Simulation summary

DFT-PBE gives Fe2MnNiB2 (space group Fmm2) a mean density of states in a window of roughly ±0.2 eV centred on E_F of 0.607 states/eV per atom, a spin polarisation near the Fermi level of 8.66 % and a largest local magnetic moment (spin contribution) of 2.192 μB.
PET-MAD-S 1.6 (machine-learned potential) gives tantalum pentoxide (space group Cmmm, no. 65) (-1.5% isotropic strain within the (010) plane) an average volume per atom of 13 Å³/atom. In experiments on unstrained Ta2O5 (Pmmm), the volume is 12.73 Å³/atom (diffraction).
LAK gives TiCrI6 (space group R3) a largest local magnetic moment (spin contribution) of 3.296 μB.
PET-OMAD-S (machine-learned potential) gives iridium platinum nickel silicide (Ir₂PtNiSi₄) (space group Pm, no. 6) (-2.4% isotropic strain within the (100) plane) an average volume per atom of 13 Å³/atom.
DFT-PBEsol predicts that titanium tin oxide (Ti₂SnO₆) (space group C2, no. 5) (+1% isotropic strain within the (001) plane) (remark: doubtful) has an average electron effective mass of 2.28 m_0.
r2SCAN+D3(BJ) gives Sb2S3 (space group R-3m) (-0.5% biaxial strain in the (0001) plane) (remark: doubtful: it includes the strain energy of another functional's geometry) an energy difference ΔE with respect to the unstrained lattice of 0.367 meV atom⁻¹.
DFT-PBEsol predicts that a two-dimensional structure of PdTa₂S₅Se (uniaxial ε = +2% along the shortest lattice translation) has a mean density of states in a window of roughly ±0.2 eV centred on E_F of 0.164 states/eV per atom, an energy difference ΔE with respect to the unstrained lattice of 4.162 meV atom⁻¹ and a 2D uniaxial stress σ (positive in tension) of 1.980 N/m.
HSE06+D3(BJ) gives ordered InAs₀.₅Sb₀.₅ (space group P3m1, no. 156) a calculated E_g of 0.0 eV. When InAs0.5Sb0.5 (alloy, zinc blende, F-43m) is measured, the band gap is 0.11 eV (film, 5 K, magneto-infrared transmission).